First-principles data

Calculations on CdB2GeO6 (R-3, #148) (at the lattice parameters of MgB2GeO6) with HISS yield a computed E_g of 7.7 eV.
With HSE06, we obtain for PbSnSSe (R3m, #160) (under biaxial strain of +0.8% in the (0001) plane) a mean atomic volume of 27 Å3/atom.
Calculations on ordered Cd0.8Zn0.2S (I-4m2, #119) with rev-vdW-DF2 yield an E_form of -0.7 eV/atom.
Calculations on CaAl2P2 (R-3m, #166) with r²SCAN yield an average electron effective mass of 0.36 m_e.
Calculations on Ca2AuSb (P4/mmm) with HISS+SOC yield a DOS near E_F (about ±0.2 eV) of 0.239 states/eV per atom and an average band velocity magnitude at E_F of 7.770 10⁵ m/s.
Calculations on vacancy-ordered double perovskite Cs2ZrBr6 (Fm-3m) with HSE06 yield a crystal density of 4.010 g/cc, a mean nearest-neighbour distance of 2.922 angstrom, a lattice constant a of 11.15 angstrom and a mean distance between the zirconium site and the 6 closest atoms of 2.629 angstrom. Experimentally, Cs2ZrBr6 (Fm-3m) has a = 10.91 Å (K2PtCl6 type).
Calculations on Nb4N2SnS (P-6m2, #187) with LDA yield a mean atomic volume of 14 Å3/atom.
Calculations on BaSnN (P42/mmc) with MACE-MPA-0 (machine-learned potential) yield an isotropic shear modulus μ (Hill approximation) of 23.61 GPa, a Young's modulus E in the Hill approximation of 59.26 GPa, an elastic modulus C11 of 76.97 GPa, an elastic modulus C12 of 34.32 GPa, an elastic modulus C13 of 23.32 GPa and an elastic modulus C33 of 55.29 GPa.
Calculations on WGe2 (I4/mmm, #139) with r²SCAN yield a crystal density of 12.10 g/cc, a mean nearest-neighbour distance of 2.670 angstrom, a lattice constant a of 3.323 angstrom, a c lattice constant of 8.181 angstrom and a mean distance between the tungsten site and the 10 closest atoms of 2.712 angstrom. Experimentally, it has a density of 12.1 g/cm³ (MoSi2 type, X-ray density, Ge-rich limit of homogeneity range, X-ray powder diffraction) and a = 3.32, c = 8.192 Å (β, MoSi2 type, synthesised at high pressure).
Calculations on V3Al (P4/mmm, #123) (under biaxial strain of -2.4% in the (100) plane) with AM05 yield a min. optical phonon freq. at Γ (imag. as negative) of 184.7 cm-1.
Calculations on Pb4SnSe2Te3 (R3m, #160) (under biaxial strain of -1.5% in the (0001) plane) with GFN1-xTB (tight binding) yield a mean atomic volume of 27 Å3/atom.
With r²SCAN+D3(BJ), we obtain for NbV2SiC4 (P3m1, #156) an E_form of 0.0 eV/atom.
Calculations on α-Sn (Fd-3m) with r²SCAN yield a mean atomic volume of 35 Å3/atom. When Sn (Fd-3m) is measured, the volume is 34.19 Å³/atom (diffraction).
Calculations on Ag3PO4 (P-3m1) (-0.5% uniaxial strain along [11-20]) with r²SCAN (remark: without LO-TO splitting) yield a maximum zone-center phonon frequency (no LO-TO splitting) of 1002 cm-1.
Calculations on AgRhPt2Al4 (P4mm) with WC yield a DOS near E_F (about ±0.2 eV) of 0.349 states/eV per atom.
With PBEsol, we obtain for ordered Sr0.5Ca0.5Al (Amm2, #38) a min. optical phonon freq. at Γ (imag. as negative) of 117.8 cm-1.